Compound & Space group & Case & Method & Remark & Result & expt. \\
\hline
BrY & P$\bar{3}$m1, No. 164 & - & vdW-DF & - & computed electronic band gap 0.00 eV & - \\
Mo2S3Te & Imm2 & Sb substituting for Mo (next to 2 S and 4 Te), 1 in 8 & PBE+D3(BJ) & - & computed energy separation between the highest filled and lowest empty states 0.000 eV & - \\
hcp Cu & - & substitutional Zn impurity, 2.78% Zn doping, -1.2% biaxial strain in the (0001) plane & PBEsol & doubtful: differences from other cells or methods may come from unequal k-meshes, smearings or other settings & cell parameter along the c axis 4.196 Å; mean dopant-site bond length (CN = 12) 2.533 Å; atomic volume change ΔΩ/Ω$_0$ 0.638 % & - \\
ordered Co$_2$Si$_{0.5}$Ge$_{0.5}$ & Pmc2$_1$, No. 26 & - & revPBE & - & DOS within ~0.4 eV of E$_F$ 0.963 states/eV per atom; spin polarisation near the Fermi level -11.12 %; largest on-site spin moment 0.551 Bohr magnetons & - \\
ordered LiTa$_{0.5}$Nb$_{0.5}$O$_3$ & Amm2, No. 38 & - & PBE & - & average volume per atom 14.4 A^3/atom & - \\
VNbCN & R3m & Sb substituting for V, 25% Sb & RPBE & - & DOS within ~0.4 eV of E$_F$ 0.433 states/eV per atom & - \\
ordered Na$_{0.5}$Li$_{2.5}$P(11$\bar{2}$0) slab & P3m1, No. 156 & t$_{film}$ = 10.8 Å & rSCAN & - & electron affinity (EA) 2.10 eV & - \\
EuGe2-type BaSi$_2$(11$\bar{2}$0) slab & - & t$_{film}$ = 6.1 Å & r2SCAN & - & workfunction 3.10 eV & - \\
ordered SnSi$_{1.5}$Ge$_{0.5}$C$_2$ & P3m1, No. 156 & P-for-C substitution (next to 3 Si and 1 Sn), 1 out of 16 & PBEsol & - & DOS within ~0.4 eV of E$_F$ 0.119 states/eV per atom & - \\
wurtzite SZn(11$\bar{2}$0) slab & - & t$_{film}$ = 3.8 Å & HSE06@PBE & - & computed electronic band gap 4.23 eV & bulk SZn (2H, P63mc): band gap = 3.91 eV (2 K, gap at Gamma) \\
ordered SnTe$_{0.5}$SSe$_{0.5}$ & Cm, No. 8 & - & PW91 & - & DOS within ~0.4 eV of E$_F$ 0.174 states/eV per atom & - \\
Ag$_3$Zn & Imm2, No. 44 & - & PBEsol & - & average volume per atom 16.0 A^3/atom & - \\
GeSi2C2Sn & Cm & - & PET-OMAD-S (machine-learned potential) & - & lowest q = 0 optical phonon frequency ν$_{opt}$ (minus sign if imaginary) 115.3 cm^-1 & - \\
zincblende CTi(110) slab & - & t$_{film}$ = 10.0 Å & PBE & - & E$_{vac}$ − E$_{VBM}$ 3.62 eV & - \\
ordered Cd$_{0.5}$Mg$_{0.25}$Zn$_{0.25}$S$_{0.5}$Se$_{0.5}$ & Fmm2, No. 42 & - & r2SCAN & - & computed electronic band gap 1.74 eV & - \\
Cu$_2$Sb$_2$Sr & P4/nmm, No. 129 & neutral interstitial Sr, simulation box of 30 atoms & revTPSS & - & DOS within ~0.4 eV of E$_F$ 0.275 states/eV per atom & - \\
B$_4$Mo(110) slab & Immm, No. 71 & t$_{film}$ = 10.1 Å & PBEsol & - & average nearest-neighbour interatomic distance 1.830 Å; slab thickness between the outermost nuclei 8.167 Å; separation of the closest pair of atoms 1.675 Å & - \\
InSbSe3 & R3m & - & vdW-DF-cx & - & computed smallest valence-to-conduction band gap at the same k-point 0.528 eV & InSbSe3 (Pnma): band gap = 0.92 eV (optical measurement) \\
PSi & - & two-dimensional crystal & SCAN & - & electron affinity (EA) 3.91 eV & - \\
ordered Cd$_{0.5}$Hg$_{0.5}$Se$_{0.25}$Te$_{0.75}$ & R3m, No. 160 & neutral Te-on-Hg antisite defect (next to 3 Se and 1 Te), 32-atom supercell, elemental reference states & r2SCAN+D3(BJ)-ATM & - & formation energy 1.68 eV & - \\
defect chalcopyrite CdIn$_2$Se$_4$ & I$\bar{4}$, No. 82 & - & PET-OMAD-S (machine-learned potential) & - & ΔH$_f$ -0.54 eV atom⁻¹ & - \\
ordered W$_{0.5}$Mo$_{0.5}$O$_3$ & Amm2, No. 38 & two-dimensional crystal, 1-layer & rev-vdW-DF2 & doubtful & E$_{vac}$ − E$_{VBM}$ 8.21 eV & - \\
ordered Si$_{0.5}$Ge$_{0.5}$ & P$\bar{3}$m1, No. 164 & neutral Ge vacancy defect (next to 4 Ge), -1.2% biaxial (0001) strain, 32-atom supercell, Si-rich conditions & LDA & doubtful: it includes the strain energy of another functional's geometry & formation energy 2.62 eV & - \\
Ga$_3$O$_6$Sc & R3, No. 146 & - & PBE & - & energy relative to the composition-weighted average of Sc$_2$O$_3$ and Ga$_2$O$_3$ in their R$\bar{3}$c forms 21.93 meV atom⁻¹ & - \\
BiSb$_3$Se$_2$Te$_4$ & P1, No. 1 & neutral Te vacancy defect (next to 1 Bi and 5 Sb), 30-atom supercell, elemental reference states & PBE+D3(BJ) & - & formation energy 1.72 eV & - \\
ordered Zr$_{0.5}$Ti$_{0.5}$N & R$\bar{3}$m, No. 166 & neutral N vacancy defect, 28-atom supercell, elemental reference states & PBEsol & - & formation energy 3.06 eV & - \\
AlGaO$_3$(010) slab & Cc, No. 9 & t$_{film}$ = 11.2 Å & r2SCAN & - & surface energy per unit area 1.19 J m-2 & - \\
TiSnO4 & I-4m2 & (100) surface, 5.8 Å film & PBE & - & computed smallest valence-to-conduction band gap at the same k-point 2.227 eV & - \\
AlN$_3$Sc$_2$(001) slab & I4/mmm, No. 139 & t$_{film}$ = 6.5 Å & r2SCAN & - & computed smallest valence-to-conduction band gap at the same k-point 1.197 eV & - \\
Pt2BiSn & P-6m2 & - & r2SCAN & - & computed electronic band gap 0.00 eV & - \\
ordered Sn$_{0.5}$Si$_{0.5}$O$_2$(010) slab & P2$_1$/c, No. 14 & t$_{film}$ = 6.8 Å & PBEsol+D3 & - & electron affinity (EA) 5.83 eV & - \\
HfO$_4$V(100) slab & Cmmm, No. 65 & t$_{film}$ = 6.5 Å & LDA & - & largest on-site spin moment 1.002 Bohr magnetons & - \\